Within MACE-MPA-0 (machine-learned potential), Sc₆C₃N₂ [R3̄m] (remark: without LO-TO splitting) is found to have a highest-frequency Γ mode without LO–TO splitting of 566 cm^-1.

Within HSE03+SOC, Zr₅WZn₂ [I4/mmm] ((110) in-plane biaxial strain of -3%, no out-of-plane cell relaxation) is found to have a calculated band gap of 0.00 eV.

MnAu₂Ag₆ [P1̄] was studied in PBEsol, where its formation energy per atom equals 0.02 eV/atom.

silicon dioxide [I4₁/amd] (uniaxial [100] strain of -1%) was studied in non-SCC DFTB (tight binding), where its volume per atom equals 18.9 Å^3/atom. As measured, unstrained SiO2 (P3221) has a volume of 12.56 Å³/atom (298 K, diffraction).